At the GW (G0W0 from HSE06) level, tetragonal BeCN<sub>2</sub> (space group #119) (at 10 GPa) shows a computed E<sub>gap</sub> of 6.42 eV.
According to MS1, NaBaYWO6 (space group F-43m) has a computed E<sub>gap</sub> of 2.78 eV.
At the HSE06 level, Hf2ZrPbO8 (space group I-4) shows a computed E<sub>gap</sub> of 3.57 eV.
At the r²SCAN level, anticotunnite lithium oxide (-1.2% biaxial strain in the (001) plane) shows a computed E<sub>gap</sub> of 6.72 eV. Measurements on unstrained Li2O (Fm-3m) find a band gap of 8.0 eV.
At the vdW-DF-C09 level, tetragonal AlGaScN<sub>3</sub> (space group #107) (+1.6% uniaxial strain along [001], other dimensions held) shows a computed E<sub>gap</sub> of 0.79 eV.
At the rev-vdW-DF2 level, orthorhombic GaAlCaSe<sub>4</sub> (space group #40) shows a computed E<sub>gap</sub> of 2.20 eV.
According to r²SCAN, orthorhombic Cu<sub>4</sub>NbTi (space group #71) has a computed E<sub>gap</sub> of 0.00 eV.
According to SCAN, rhombohedral AlGa<sub>3</sub>N<sub>3</sub>P (space group #160) has a computed E<sub>gap</sub> of 0.39 eV.
At the HSE06 level, tetragonal SnAg<sub>2</sub>MgS<sub>4</sub> (space group #82) shows a computed E<sub>gap</sub> of 1.97 eV.
According to HISS+SOC, monoclinic ordered HfS<sub>1.25</sub>Te<sub>0.75</sub> (space group #6) (+1.6% uniaxial strain along [100], other dimensions held) (remark: doubtful) has a computed E<sub>gap</sub> of 0.49 eV.
At the HSEsol level, orthorhombic GaZnTiIn (space group #47) shows a computed E<sub>gap</sub> of 0.00 eV.
According to HSE06, monoclinic AlB<sub>3</sub>N<sub>4</sub> (space group #8) (-0.8% uniaxial strain along [100]) has a computed E<sub>gap</sub> of 3.87 eV.